Computed values

Compound & Space group & Case & Theory & Remark & Result & expt. \\
\hline
Al$_4$NP$_2$As & P-4m2 & - & LDA & - & bulk modulus B 100 GPa & - \\
Sc$_3$Ni$_2$Zn & P4/mmm & (100) in-plane biaxial strain of -1.2% & PBEsol & - & lowest zone-centre optic mode frequency (negative when imaginary) 93.47 cm^-1 & - \\
Mg$_3$Pd$_2$Cu & P4/mmm & - & r2SCAN & - & calculated density 6.227 g/cm³; mean nearest-neighbour distance 2.719 Å; cell length a 3.087 Å; unit-cell parameter c 9.776 Å; average distance from the Pd site to its 14 nearest neighbors 2.910 Å & - \\
CuAl & Pm-3m & (001) in-plane biaxial strain of +1.6% & PET-OMat-S (machine-learned potential) & - & lowest zone-centre optic mode frequency (negative when imaginary) 242.8 cm^-1 & - \\
Sr$_2$GeN$_2$F$_2$ & P-3m1 & - & TASK & - & m$_e$* 1.15 m₀ & - \\
SiSSe & C2/m & at a pressure of 3 GPa & HSE06+D3 & without LO-TO splitting & highest optical phonon frequency at Γ 600 cm^-1 & - \\
MoFe$_3$ & I4/mmm & - & r2SCAN & doubtful: it relaxed to a cell whose proportions differ from the given one's by over 8% & V/N 12.6 Å³/atom & - \\
NaCa$_2$InCl$_6$ & R3 & - & r2SCAN & without LO-TO splitting & highest optical phonon frequency at Γ 254 cm^-1 & - \\
post-perovskite MgGeO$_3$ & - & (100) in-plane biaxial strain of -0.5% & r2SCAN & - & E$_{strain}$ 0.683 meV/atom; half-trace of the in-plane stress tensor (compression negative) -2.431 GPa & - \\
CsLiS & P-6m2 & - & PBEsol & - & formation energy per atom -1.16 eV atom⁻¹ & - \\
MgHg$_2$SSe$_2$ & Cmc2$_1$ & - & r2SCAN & - & lowest zone-centre optic mode frequency (negative when imaginary) 22.60 cm^-1; orientation-averaged phonon thermal conductivity at 300 K 0.657 W m-1 K-1; directionally averaged lattice thermal conductivity at 300 K without isotope scattering 0.662 W m-1 K-1 & - \\
ZrTaGa & P4/nmm & - & r2SCAN & - & DOS within ~0.2 eV of E$_F$ 0.748 states/eV per atom; orientationally averaged unscreened plasma frequency 4.625 eV; basal-plane Drude plasma energy ħω_p 5.221 eV; Drude plasma frequency for light polarized along c 3.105 eV; bulk resistivity × MFP, directional mean 10.88 10⁻¹⁶ Ω m²; product of resistivity and electron mean free path in the ab plane 8.785 10⁻¹⁶ Ω m² & - \\
ordered In$_{0.2}$Al$_{0.8}$P$_{0.6}$As$_{0.4}$ & R3m & at a pressure of 4.5 GPa & DD-r2SCANH & - & calculated E$_{gap}$ 1.97 eV & - \\
Pt2Cu3 & R-3m & - & HSE06 & - & V/N 13.4 Å³/atom & - \\
NiWO$_4$ & P2/c & (001) in-plane biaxial strain of +1% & SevenNet-0 (machine-learned potential) & not the ground state & V/N 11.4 Å³/atom & unstrained NiWO4 (P2/c): volume = 10.65 Å³/atom (diffraction) \\
LiMgH$_3$ & R3c & strained +0.75% in shear between [11-20] and [1-100] & PBEsol & - & low-frequency dielectric constant 10.6 & - \\
alpha-VIr & Cmmm & +1.2% uniaxial strain along [010] & PET-OMat-S (machine-learned potential) & - & lowest zone-centre optic mode frequency (negative when imaginary) 104.2 cm^-1 & - \\
Zn$_2$LaInSi & I4mm & same cell size and shape as Mg$_2$LaInSi & optB88-vdW & - & DOS within ~0.2 eV of E$_F$ 0.634 states/eV per atom & - \\
Fe$_2$Ni$_3$Pt & P4/mmm & - & PBEsol & - & DOS within ~0.2 eV of E$_F$ 1.065 states/eV per atom; spin polarisation in the vicinity of the Fermi level -52.48 %; Voigt–Reuss–Hill shear modulus 97.69 GPa; Young's modulus (Voigt–Reuss–Hill average) 256.2 GPa; single-crystal elastic constant C11 403.6 GPa; single-crystal elastic constant C12 102.1 GPa & - \\
Ca$_3$SiO & Imma & (001) in-plane biaxial strain of -1% & HSE06 & - & longest center-to-vertex distance in the Ca coordination polyhedron 2.354 Å; ε$_⊥$ (normal to the (001) plane) 0.481 % & - \\
LaNiPtGa & R3m & - & SevenNet-0 (machine-learned potential) & - & Voigt–Reuss–Hill shear modulus 26.33 GPa; Young's modulus (Voigt–Reuss–Hill average) 72.57 GPa; single-crystal elastic constant C11 149.8 GPa; single-crystal elastic constant C12 81.58 GPa; single-crystal elastic constant C13 79.57 GPa; single-crystal elastic constant C33 118.6 GPa & - \\
BeHg$_2$Zn$_2$S$_5$ & R3m & - & r2SCAN & - & calculated minimum vertical band gap 1.124 eV & - \\
BaCu$_2$GeSe$_4$ & I222 & (001) in-plane biaxial strain of +1.5% & rev-vdW-DF2 & - & E$_{strain}$ 2.403 meV/atom; half-trace of the in-plane stress tensor (compression negative) 0.963 GPa & - \\
TaMoCoPt & Pmmm & - & RPA@r2SCAN & - & formation energy per atom -0.30 eV atom⁻¹ & - \\